Calculated properties

Ni2Si3W in Pmc21, orthorhombic, (100)-plane biaxial strain: -0.75% by DFT (PBEsol) => theoretical energy band gap 0.00 eV
ClCsO2 in Cmcm, orthorhombic, (100)-plane biaxial strain: -3% by PET-OMat-S (machine-learned potential) => volume per atom 24.0 A^3/atom
Gd2CuO4 in I4/mmm by r2SCAN meta-GGA => net spin moment 2.01 μB per atom
Bi3Sb2ScSe9 in P3m1, trigonal by HSE06+D3 => theoretical energy band gap 0.68 eV
CrGeIr2 in Fm-3m, cubic by DFT (PBEsol) => E_form -0.01 eV/atom
AuCu2GaS4 in I-42m, tetragonal by r2SCAN meta-GGA (remark: doubtful: two programs disagree under PBEsol) => smallest first-neighbour distance of gallium 2.286 Å, distance from gallium to the furthest atom in its first coordination sphere 2.286 Å
AuCuHf2Sc4 in Pmmm, orthorhombic, sheared by +4.5% between the [010] and [001] axes by r2SCAN meta-GGA => average nearest-neighbour interatomic distance 2.913 Å, smallest first-neighbour distance of gold 2.853 Å, distance from gold to the furthest atom in its first coordination sphere 3.204 Å
Cu2MnZn in P4/mmm, tetragonal, (001)-plane biaxial strain: -1.5% by r2SCAN meta-GGA => net spin moment 0.00 μB per atom
CaMn2P2 in I4/mmm, tetragonal, without spin polarization by DFT-LDA => N(E) within ~0.4 eV of E_F 0.997 states/eV per atom
Ga2LaLuNi4 in P-6m2, hexagonal by PET-OMat-S (machine-learned potential) => volume per atom 17.0 A^3/atom
GaInMgO4 in R3m, rhombohedral by r2SCAN-L (remark: doubtful: it includes the strain energy of another functional's geometry) => E_form -2.19 eV/atom
CoIn4Cu5 in P3m1 by r2SCAN meta-GGA => volumetric mass density 8.132 g cm⁻³, average nearest-neighbour interatomic distance 2.640 Å, lattice parameter along the a axis 3.019 Å, unit-cell parameter c 21.62 Å, mean bond length between the In site and its 12 nearest neighbours 3.074 Å
thiourea (CH4N2S) in Pnma, +2.4% uniaxial strain along [001] by r2SCAN+D3(BJ) => volume per atom 10.6 A^3/atom; vs lab value: unstrained CH4N2S (Pnma): volume 11.27 Å³/atom (diffraction)
InAs in Cmcm by GFN1-xTB (tight binding) (remark: doubtful: it relaxed to a cell whose proportions differ from the given one's by over 8%) => volume per atom 18.5 A^3/atom; vs lab value: InAs (F-43m): volume 27.79 Å³/atom (diffraction)
Co2PdSn4 in C2/m, monoclinic, (100)-plane biaxial strain: +1.6% by HISS => theoretical energy band gap 0.00 eV
Al3As6Ga2In in P3m1, trigonal by MS-B86bl => volume per atom 24.3 A^3/atom
CH7N7O4 in Pc, monoclinic by rVV10 => volume per atom 9.0 A^3/atom; vs lab value: volume 9.59 Å³/atom (293 K, diffraction)
Ag3BiCd2O6 in C2/m, monoclinic by HSE06 hybrid DFT => volume per atom 15.8 A^3/atom
FeLuO6Sr2 in Fm-3m, cubic, (001)-plane biaxial strain: -2% by r2SCAN meta-GGA (remark: not the ground state) => volume per atom 12.3 A^3/atom
LaGd2SnO in P4/mmm by PBEsol+SOC (remark: not the ground state) => N(E) within ~0.2 eV of E_F 1.331 states/eV per atom, maximum site-projected spin moment 6.742 μ_B, largest magnitude of the atomic orbital moment μ_L 0.117 μ_B
AlB3P4 in Amm2, orthorhombic by DFT (PBEsol) (remark: without LO-TO splitting) => highest-frequency Γ mode without LO–TO splitting 735 cm^-1
Au2Br6Te in R-3, rhombohedral by rev-vdW-DF2 => theoretical E_g (direct) 1.271 eV
Ag2Ga2La3NiSn in Amm2, orthorhombic by r2SCAN meta-GGA => N(E) within ~0.4 eV of E_F 0.612 states/eV per atom
Ba4MgZn3Ge4 in Imm2 by HSE06 hybrid DFT => N(E) within ~0.4 eV of E_F 0.169 states/eV per atom
IrRu5TaTi in Pmm2, orthorhombic, in the TiTaIrCo5 lattice by SCAN => theoretical energy band gap 0.00 eV
PoBiBr in P3m1 by r2SCAN+D3(BJ) => theoretical E_g (direct) 0.972 eV
HgMgSe3Zn in P63mc, hexagonal, under an applied pressure of 6 GPa by DSH => theoretical E_g (direct) 1.744 eV
ordered SnS0.5Se1.25Te0.25 in P3m1, trigonal by rev-vdW-DF2 => reflectivity R(λ = 589 nm) 40.53 %, n at 589 nm 3.528, imaginary refractive index (589 nm) 1.797, n at 193 nm 1.132, imaginary refractive index (193 nm) 2.283
33R-silicon carbide, under an applied pressure of 12 GPa by r2SCAN meta-GGA => volume per atom 9.8 A^3/atom; vs lab value: SiC (P3m1) at ambient pressure: volume 10.34 Å³/atom (diffraction)
ordered ZnGeP0.5As1.5 in C2, monoclinic by SevenNet-l3i5 (machine-learned potential) => bulk elastic modulus 65 GPa
Fe2Si2Th in I4/mmm, tetragonal, -2.4% uniaxial deformation along [100] by PET-OMat-S (machine-learned potential) => volume per atom 15.6 A^3/atom
rock-salt strontia in Fm-3m, cubic, (110) biaxial strain, ε_∥ = +3%, ε_⊥ = 0 by TASK => theoretical E_g (direct) 5.117 eV; vs lab value: unstrained SrO (NaCl structure, Fm-3m): smallest direct gap 5.79 eV (2 K, at X)